First-principles data

* ordered CoAl0.5Ga0.5 [Fm-3m, #225], on the lattice of Co2MnGa: PBEsol C44 146.6 GPa, maximum local spin moment 0.000 μB, Poisson's ratio ν_H in the Hill approximation 0.288, longitudinal acoustic velocity (polycrystalline average) 6.632 km/s, transverse elastic wave velocity in the polycrystal 3.620 km/s, Debye temperature from elastic wave velocities 537.6 K
* ordered YSc0.5In0.5N2 [I-4m2, #119]: PET-MAD-S 1.6 (machine-learned potential) C44 114.0 GPa, Poisson's ratio ν_H in the Hill approximation 0.235, longitudinal acoustic velocity (polycrystalline average) 7.295 km/s, transverse elastic wave velocity in the polycrystal 4.296 km/s, Debye temperature from elastic wave velocities 596.8 K
* Se10Ta3V [P-4, #81]: PET-MAD-S 1.6 (machine-learned potential) C44 19.48 GPa, Poisson's ratio ν_H in the Hill approximation 0.230, longitudinal acoustic velocity (polycrystalline average) 2.921 km/s, transverse elastic wave velocity in the polycrystal 1.729 km/s, Debye temperature from elastic wave velocities 190.2 K
* Hg3Se2Te [P3m1, #156]: Stillinger-Weber (force field) C44 15.30 GPa
* fluorite-type cobalt disilicide: LDA C44 96.75 GPa; vs experiment: C44 84 GPa (single crystal, 298 K, ultrasonic)
* CsCl-type AuZn: rVV10 C44 38.69 GPa, Poisson's ratio ν_H in the Hill approximation 0.429; vs experiment: C44 66.6 GPa (single crystal, 0 K, resonant ultrasound spectroscopy)
* ordered In0.25Ga0.5Sc0.25N [P-42m, #111]: GFN1-xTB (tight binding) C44 29.19 GPa
* CoFe2Pd [P4/mmm, #123]: EAM (force field) C44 83.02 GPa, Poisson's ratio ν_H in the Hill approximation 0.357, longitudinal acoustic velocity (polycrystalline average) 4.933 km/s, transverse elastic wave velocity in the polycrystal 2.328 km/s, Debye temperature from elastic wave velocities 336.1 K
* Co3Fe [Pm-3m, #221]: PBEsol C44 151.1 GPa, maximum local spin moment 2.512 μB, Poisson's ratio ν_H in the Hill approximation 0.306, longitudinal acoustic velocity (polycrystalline average) 6.249 km/s, transverse elastic wave velocity in the polycrystal 3.301 km/s, Debye temperature from elastic wave velocities 500.1 K
* HfVTaN3 [P3m1]: PET-OMat-S (machine-learned potential) C44 167.4 GPa, Poisson's ratio ν_H in the Hill approximation 0.315, longitudinal acoustic velocity (polycrystalline average) 5.810 km/s, transverse elastic wave velocity in the polycrystal 3.022 km/s, Debye temperature from elastic wave velocities 460.1 K
* Co3Cu3NbRu [P-4m2, #115]: SevenNet-l3i5 (machine-learned potential) C44 53.85 GPa
* AlCu2Ni [R-3m, #166]: PET-OMat-S (machine-learned potential) C44 52.99 GPa, Poisson's ratio ν_H in the Hill approximation 0.331, longitudinal acoustic velocity (polycrystalline average) 5.379 km/s, transverse elastic wave velocity in the polycrystal 2.706 km/s, Debye temperature from elastic wave velocities 391.3 K
* AlGaInP3 [P3m1, #156]: PET-OMat-S (machine-learned potential) C44 35.97 GPa, Poisson's ratio ν_H in the Hill approximation 0.261, Vickers hardness (empirical model) 6.085 GPa, longitudinal acoustic velocity (polycrystalline average) 5.786 km/s, transverse elastic wave velocity in the polycrystal 3.291 km/s, Debye temperature from elastic wave velocities 385.0 K
* Ca3HgO4 [P4/mmm, #123]: SevenNet-l3i5 (machine-learned potential) C44 54.00 GPa, Poisson's ratio ν_H in the Hill approximation 0.275, longitudinal acoustic velocity (polycrystalline average) 5.656 km/s, transverse elastic wave velocity in the polycrystal 3.150 km/s, Debye temperature from elastic wave velocities 429.0 K
* AuPdSn2 [P3m1, #156]: PET-OMat-S (machine-learned potential) C44 30.33 GPa, Poisson's ratio ν_H in the Hill approximation 0.413
* ordered GaP0.2As0.8 [R3m, #160]: PET-OMat-S (machine-learned potential) C44 35.47 GPa, Poisson's ratio ν_H in the Hill approximation 0.237, Vickers hardness (empirical model) 6.026 GPa, longitudinal acoustic velocity (polycrystalline average) 4.881 km/s, transverse elastic wave velocity in the polycrystal 2.866 km/s, Debye temperature from elastic wave velocities 331.6 K
* KS2Y [R-3m, #166]: PET-MAD-S 1.6+D3(BJ) (machine-learned potential) C44 32.19 GPa
* AgTa2 [I4/mcm, #140]: PET-OMat-S (machine-learned potential) C44 6.55 GPa, Poisson's ratio ν_H in the Hill approximation 0.438
* Ga3Al4As7 [R3m], R3m order with 29% unlike pairs: PET-OMAD-S+D3(BJ) (machine-learned potential) C44 32.12 GPa, Poisson's ratio ν_H in the Hill approximation 0.279, Vickers hardness (empirical model) 5.562 GPa, longitudinal acoustic velocity (polycrystalline average) 5.162 km/s, transverse elastic wave velocity in the polycrystal 2.859 km/s, Debye temperature from elastic wave velocities 337.7 K
* nickel disilicide (NiSi2) [Fm-3m, #225]: PBEsol C44 76.15 GPa
* C2MoSi [P-4m2, #115]: PET-MAD-S 1.6 (machine-learned potential) C44 61.20 GPa, Poisson's ratio ν_H in the Hill approximation 0.367, longitudinal acoustic velocity (polycrystalline average) 7.123 km/s, transverse elastic wave velocity in the polycrystal 3.264 km/s, Debye temperature from elastic wave velocities 482.7 K
* ordered CuRuAs0.5Sb0.5 [P4mm, #99]: PET-OMat-S (machine-learned potential) C44 14.81 GPa
* Si5Sn [P3m1, #156]: GFN1-xTB (tight binding) C44 30.83 GPa, Poisson's ratio ν_H in the Hill approximation 0.289, Vickers hardness (empirical model) 5.630 GPa, longitudinal acoustic velocity (polycrystalline average) 6.403 km/s, transverse elastic wave velocity in the polycrystal 3.488 km/s, Debye temperature from elastic wave velocities 405.0 K
* NbO6Pb2Zr [P4/mmm, #123]: SevenNet-0 (machine-learned potential) C44 41.28 GPa